Simulation summary

Q: What does HSEsol give for tetragonal Br<sub>6</sub>PbSnTl<sub>2</sub> (space group P4/m) (under 4 GPa)?
A: The theoretical band gap is 0.80 eV.

Task: estimate the DFT (PBEsol) result for rhombohedral O<sub>8</sub>SiSn<sub>3</sub> (space group R-3) (biaxial ε<sub>∥</sub> = +1.6%, (0001) plane).
Answer: harmonic mean of the directional hole effective masses 2.100 m₀, strain-induced change in total energy 7.755 meV per atom and average in-plane stress (tensile positive) 7.818 GPa

Q: What does DFT (PBE) give for tetragonal barium ditelluride (space group I4/mcm) (biaxial ε<sub>∥</sub> = -1%, (001) plane)?
A: The strain-induced change in total energy is 1.460 meV per atom and the average in-plane stress (tensile positive) is -0.600 GPa.

Task: estimate the PET-OMat-S (machine-learned potential) result for TaMnB2 (space group Amm2).
Answer: K<sub>0</sub> 248 GPa

Q: What does DFT (PBEsol) give for Al2Zn (space group I4/mcm) (at 9 GPa)?
A: The V/N is 14.6 A^3/atom.

Q: What does DFT (PBEsol) give for tetragonal IO<sub>2</sub>SbTh<sub>2</sub> (space group P4mm) (remark: without LO-TO splitting)?
A: The highest optical phonon frequency at Γ is 397 cm⁻¹.

Q: What does PBE+U give for BaNi2Mn2O8 (space group R-3)?
A: The magnetic moment per atom is 0.00 μB/atom.

Q: What does PET-OMAD-S (machine-learned potential) give for hexagonal-diamond germanium (space group P6<sub>3</sub>/mmc) (uniaxial strain ∥ [11-20]: +1%)?
A: The V/N is 22.9 A^3/atom.
In the lab, unstrained Ge (Fd-3m) shows a volume of 22.64 Å³/atom (298 K, diffraction).

Q: What does GLLB-SC give for BaSrTi2O6 (space group P4/mmm) (+2.4% biaxial strain in the (100) plane)?
A: The theoretical band gap is 3.70 eV.
In the lab, Ba0.5Sr0.5TiO3 (alloy, Pm-3m) shows an optical gap of 3.05 eV (film, spin-coated at 5500 rpm on Si(100), annealed 850 C, reflectance Tauc plot).

Q: What does DFT (r2SCAN) give for orthorhombic PZT 50/50 (space group Pmm2) (biaxial ε<sub>∥</sub> = +1.5%, (001) plane) (remark: doubtful: the cells may differ in a second way, such as a distortion that only some of them made, so their differences needn't come from the stated change)?
A: The harmonic mean of the directional hole effective masses is 0.568 m₀.

Task: estimate the HSE06@PBE result for tetragonal hafnium silicate (space group I4<sub>1</sub>/amd) (under +4.5% shear between [110] and [001]).
Answer: theoretical direct band gap 7.843 eV

Task: estimate the DFT (r2SCAN) result for InGaNSb (space group P3m1) (+3% biaxial strain in the (0001) plane) (remark: doubtful).
Answer: average v<sub>F</sub> 4.803 10⁵ m/s

Task: estimate the DFT (PBEsol) result for cubic Ag<sub>2</sub>AlPd (space group F-43m) (remark: without LO-TO splitting).
Answer: highest optical phonon frequency at Γ 216 cm⁻¹

Q: What does DFT (PBEsol) give for Mn2PCl (space group Cm) (+2.4% biaxial strain in the (001) plane)?
A: The near-Fermi-level density of states (DOS, window half-width ≈ 0.4 eV) is 0.674 states/eV per atom, the largest local spin magnetic moment μ<sub>spin</sub> is 3.300 μ_B, the strain-induced change in total energy is 6.962 meV per atom and the average in-plane stress (tensile positive) is 2.844 GPa.

Task: estimate the DFT (PBE) result for trigonal C<sub>9</sub>Si<sub>6</sub>Sn (space group P3m1).
Answer: calculated density 3.781 g/cm³, average nearest-neighbor distance 1.832 angstrom, a-axis lattice constant 2.977 angstrom, unit-cell parameter c 22.62 angstrom and average nearest-neighbor distance at the 4-coordinate C site 1.829 angstrom

Task: estimate the DFT (PBEsol) result for LaCo2As2 (space group I4/mmm).
Answer: near-Fermi-level density of states (DOS, window half-width ≈ 0.2 eV) 0.561 states/eV per atom, spin polarization near the Fermi level 1.27 % and largest local spin magnetic moment μ<sub>spin</sub> 0.780 μ_B

Task: estimate the PBE+D4 result for cubic Li<sub>7</sub>NaO<sub>4</sub> (space group P-43m).
Answer: theoretical direct band gap 4.385 eV

Task: estimate the DFT (PBE) result for Co3NiSi4 (space group R3).
Answer: V/N 11.0 A^3/atom

Q: What does PBEsol+D3 give for InGaTe2 (space group R3m)?
A: The formation energy per atom is -0.29 eV/atom.

Task: estimate the DFT (PBEsol) result for LiBaAs (space group P-6m2) (remark: without LO-TO splitting).
Answer: highest optical phonon frequency at Γ 361 cm⁻¹

Q: What does DFT (r2SCAN) give for an ultrathin sheet of tantalum ditelluride (biaxially strained in plane by +3%)?
A: The theoretical band gap is 0.00 eV.

Task: estimate the DFT-LDA result for hexagonal GeSn (space group P6<sub>3</sub>mc) (remark: doubtful).
Answer: near-Fermi-level density of states (DOS, window half-width ≈ 0.2 eV) 0.040 states/eV per atom

Task: estimate the DFT (PBEsol) result for C38-type manganese aluminum germanide (uniaxial strain ∥ [001]: -3%).
Answer: a-axis lattice constant 3.880 angstrom, unit-cell parameter c 5.654 angstrom, calculated density 6.029 g/cm³, average nearest-neighbor distance 2.472 angstrom, shortest Al–neighbor distance in the first coordination shell 2.470 angstrom and longest Al bond length in the first coordination shell 2.746 angstrom
As measured, unstrained MnAlGe (tetragonal, P4/nmm) has a = 3.91, c = 5.943 Å (X-ray diffraction) and a density of 5.65 g/cm³.

Task: estimate the MS2 result for hexagonal HfN<sub>2</sub>Ti (space group P-6m2) (constrained to the HfZrN<sub>2</sub> lattice) (remark: doubtful).
Answer: average v<sub>F</sub> 3.772 10⁵ m/s

Task: estimate the DFT (PBE) result for rhombohedral AsIn<sub>4</sub>PSb<sub>2</sub> (space group R3m) (biaxial ε<sub>∥</sub> = -1%, (0001) plane).
Answer: out-of-plane strain ε<sub>⊥</sub> for the (0001) orientation 0.570 %

Q: What does DFT (PBEsol) give for Ga3AlAs3Sb (space group Cm) (+5.4% shear strain between [010] and [100])?
A: The strain-induced change in total energy is 6.769 meV per atom and the stress in shear is 1.657 GPa.

Task: estimate the DFT (PBE) result for Zn4SSe2Te (space group Ama2).
Answer: V/N 24.1 A^3/atom

Task: estimate the DFT (PBEsol) result for hcp palladium (under +6.75% shear between [1-100] and [0001]).
Answer: lowest q = 0 optical phonon frequency ν<sub>opt</sub> (minus sign if imaginary) 57.94 cm⁻¹

Q: What does DFT (r2SCAN) give for tetragonal Ge<sub>2</sub>LaPd<sub>2</sub> (space group I4/mmm) (-4.5% [001] uniaxial strain, lateral dimensions fixed)?
A: The average nearest-neighbor distance is 2.621 angstrom, the shortest La–neighbor distance in the first coordination shell is 3.264 angstrom and the longest La bond length in the first coordination shell is 3.327 angstrom.

Q: What does revTPSS give for monoclinic GeNi<sub>3</sub>Si<sub>3</sub>Ta (space group Pm) (biaxial ε<sub>∥</sub> = -0.75%, (001) plane)?
A: The near-Fermi-level density of states (DOS, window half-width ≈ 0.2 eV) is 0.388 states/eV per atom, the strain-induced change in total energy is 1.437 meV per atom and the average in-plane stress (tensile positive) is -1.762 GPa.

Task: estimate the DFT (PBEsol) result for monoclinic AgH<sub>4</sub>Na<sub>3</sub>O<sub>4</sub> (space group Cm) (uniaxial strain ∥ [010]: -1.5%).
Answer: theoretical direct band gap 1.195 eV

Task: estimate the PET-OMat-S (machine-learned potential) result for TiWGe2 (space group Pmm2).
Answer: formation energy per atom -0.12 eV/atom